Benchmark for Pd5AlI2 (I4/mmm)

Lattice constant c
- calculated, PBE+D3(BJ): 19.41 Å
- expt.: 19.559 Å (diffraction)
- expt.: 19.469 Å (tetragonal van der Waals layered, single crystal, 101 K, single-crystal X-ray diffraction)

Density
- calculated, r2SCAN+rVV10: 8.33 g/cm³
- calculated, DFT-r2SCAN: 7.94 g/cm³
- calculated, PBE+D3(BJ): 8.653 g/cm³
- calculated, rev-vdW-DF2: 8.32 g/cm³
- calculated, DFT-PBE: 7.57 g/cm³
- expt.: 8.405 g/cm³ (single crystal, X-ray density, X-ray diffraction)

Lattice constant a
- calculated, PBE+D3(BJ): 4.009 Å
- expt.: 4.034 Å (tetragonal van der Waals layered, single crystal, 101 K, single-crystal X-ray diffraction)
- expt.: 4.052 Å (diffraction)

Volume
- calculated, DFT-r2SCAN: 21.24 Å³/atom
- calculated, DFT-PBE: 22.28 Å³/atom
- calculated, rev-vdW-DF2: 20.27 Å³/atom
- calculated, PBE+D3(BJ): 19.5 Å³/atom
- calculated, r2SCAN+rVV10: 20.26 Å³/atom
- expt.: 20.07 Å³/atom (diffraction)